potassium chloride (KCl) [Immm] (with -1% equibiaxial strain applied parallel to (110)) was studied in HSE06@PBE, where its theoretical widest gap near the Fermi level equals 6.596 eV and its theoretical gap between filled and empty levels equals 6.596 eV. Experiment gives unstrained KCl (rock salt, Fm-3m) a band gap of 8.7 eV (mostly low-temperature values).
Bromine-site sulfur in Li4Br3Cl [Pm-3m] (1 in every 12 substituted) was studied in HSE06@PBE, where its theoretical widest gap near the Fermi level equals 4.098 eV, its theoretical gap between filled and empty levels equals 1.737 eV, its net spin moment of the cell equals 1 μB and its largest spin moment on one atom equals 0.396 μB.
Within HSE06@PBE, WMoTe4 [P-6m2] is found to have a theoretical widest gap near the Fermi level of 1.150 eV and a theoretical gap between filled and empty levels of 1.150 eV.
Within HSE06@PBE, a neutral hafnium self-interstitial in monoclinic HfO2 [P21/c] (24 atoms/cell) is found to have a theoretical widest gap near the Fermi level of 3.361 eV and a theoretical gap between filled and empty levels of 0.836 eV. Measurements on undoped HfO2 (monoclinic, P21/c) find a band gap of 5.8 eV.
Within DFT-r2SCAN, carbon-site nitrogen (site 8 of 8) in TiSiC2 [Cm] (1 in every 24 substituted) is found to have a theoretical widest gap near the Fermi level of 0.518 eV and a theoretical gap between filled and empty levels of 0.000 eV.
BiSb3SeTe5 [Cm] was studied in DFT-HSE06, where its theoretical widest gap near the Fermi level equals 0.219 eV and its theoretical gap between filled and empty levels equals 0.219 eV.
Nitrogen-site carbon (site 5 of 8) in indium aluminum nitride (InAl7N8) [P3m1] (3.12% C doping) was studied in DFT-PBEsol, where its theoretical widest gap near the Fermi level equals 1.856 eV and its theoretical gap between filled and empty levels equals 0.000 eV.
Within DFT-PBE, cesium mercury cadmium telluride (Cs4HgCdTe2) [R-3m] (-2% in-plane biaxial strain, (0001)-oriented (pseudocubic {111})) is found to have a theoretical widest gap near the Fermi level of 1.683 eV and a theoretical gap between filled and empty levels of 1.683 eV.
Within DFT-PBE, ZrSiO4 [F-43m] is found to have a theoretical widest gap near the Fermi level of 4.884 eV and a theoretical gap between filled and empty levels of 4.884 eV. In the lab, ZrSiO4 (body-centred tetragonal, I41/amd) shows a band gap of 6.5 eV (approximate).
GeSi4 [Imma] was studied in DFT (LDA), where its theoretical widest gap near the Fermi level equals 0.450 eV and its theoretical gap between filled and empty levels equals 0.450 eV. Measurements on Si0.8Ge0.2 (alloy, amorphous) find an optical gap of 1.62 eV (film, hydrogenated (a-Si1-xGex:H), glow discharge).
Within optB86b-vdW, aluminum-site silicon (site 1 of 2) in scandium indium aluminum oxide (ScInAl2O6) [R3] (25% Si doping) is found to have a theoretical widest gap near the Fermi level of 2.633 eV and a theoretical gap between filled and empty levels of 0.000 eV.
Te substituting for Se (5-fold site) in Sb4S3Se3 [Pmc21] (1 in 12) was studied in DFT-HSE06, where its theoretical widest gap near the Fermi level equals 1.248 eV and its theoretical gap between filled and empty levels equals 1.248 eV. As measured, Sb4S3Se3 (alloy, Pnma) has a band gap of 1.33 eV (nanostructure, optical absorption).